DFT results

Q: What does GGA-PBEsol give for monoclinic ordered Mg0.5Cd0.5S0.75Se0.25 (space group C2)?
A: The CBM effective mass is 0.18 m_e.

Q: What does GGA-PBEsol give for Sb (space group Im-3m) (at 2 GPa)?
A: The volume is 25.2 Å³ per atom.
When Sb (R-3m) at ambient pressure is measured, the volume is 29.96 Å³/atom (4 K, diffraction).